Computed values

FeNi3Si8 (Pm-3m) | DFT-r2SCAN | cell volume per atom 12.8 Å^3/atom
RbNdO2 (R-3m) | DFT-r2SCAN | shear modulus 43 GPa | elastic modulus 110 GPa
Zr2O2SeS (P4/nmm) | DFT-HSE06 | calculated energy gap 1.36 eV
Ba6OSe2F6 (P-31m) | DFT-r2SCAN | shear modulus 24 GPa | elastic modulus 61 GPa
AgIn7Ga24O48 (P1) | DFT-HSE06 | cell volume per atom 11.4 Å^3/atom
Ti2GaSi3 (Pmma) | DFT-r2SCAN | enthalpy of formation -0.49 eV per atom
Ni4Al2Ti9O25 (P21) | r2SCAN+U | cell volume per atom 11.1 Å^3/atom
TiO2(H) | r2SCAN+U | weighted surface energy of the Wulff shape 0.58 J/m2 | percentage area of the main crystallographic form in the equilibrium habit 69 % | flatness of the Wulff construction 1 | degree of elongation of the equilibrium particle shape 1.94 | Wadell sphericity of the Wulff polyhedron 0.83 | formation energy at a particle size of 5 nm -3.169 eV per atom [experiment: TiO2 (rutile, P42/mnm): mean surface energy 2.2 J/m² (anhydrous surface)]
La2Co2Si2I (I4/mmm) | DFT-r2SCAN | net magnetic moment μ 0.00 μB per atom
Fe2AlB2 (Cmmm), (010) surface, slab: large | RPBE | energy of chlorine adsorption with the revised Perdew–Burke–Ernzerhof (RPBE) functional -1.56 eV | *OH adsorption energy ΔE from RPBE -1.31 eV | RPBE adsorption energy of Cl relative to that of OH -0.25 eV
Ba3Sr2Sc4NbO13 (P4/mmm) | DFT-r2SCAN | enthalpy of formation -3.37 eV per atom
BS (P-62c) | r2SCAN+D4 | density 2.51 g/cm^3 | formation energy ΔEcp relative to the most competing phases 14 meV/atom
Rb2Y3BO4N2 (R-3m) | an estimate of Ce³⁺'s light (PBEsol ΔSCF and a learned potential's force constants, scaled to measurement) | predicted energy of the 5d–4f luminescence of Ce³⁺ 2.16 eV
KAsS2 (R-3) | DFT-HSE06 | calculated energy gap 2.61 eV
Hf18C12Te5 (P-31m) | DFT-r2SCAN | bulk modulus B 160 GPa
RbScO2 (I-42d) | DFT-r2SCAN | density 3.55 g/cm^3 | formation energy ΔEcp relative to the most competing phases 26 meV/atom | cohesion energy 5.52 eV per atom
Sr2Ga2Se5 (Pna21) | DFT-r2SCAN | enthalpy of formation -1.46 eV per atom
SrNiO2 (Cmcm) | DFT-r2SCAN | enthalpy of formation -2.04 eV per atom
Sr3Al(BO3)3 (R-3) | DFT-r2SCAN | cell volume per atom 11.4 Å^3/atom
TaPt5Zn (P4/mmm), V_{Pt} (q = 0) defect, Pt-rich growth conditions | DFT-PBEsol | energy of formation 1.62 eV
Au2TlAl3(0001) surface (R-3m), slab: large | RPBE | energy of oxygen adsorption with the revised Perdew–Burke–Ernzerhof (RPBE) functional 0.63 eV
InSbO4 (P4/m), face: (1 3 1) | DFT-PBEsol | weighted surface energy of the Wulff shape 0.56 J/m2 | percentage area of the main crystallographic form in the equilibrium habit 60 % | flatness of the Wulff construction 1 | degree of elongation of the equilibrium particle shape 2.13 | Wadell sphericity of the Wulff polyhedron 0.84 | formation energy at a particle size of 5 nm -1.396 eV per atom
perovskite LaLuO3 | DFT-r2SCAN | cell volume per atom 14.6 Å^3/atom
Y8N7F (Fm-3m) | DFT-r2SCAN | net magnetic moment μ 0.00 μB per atom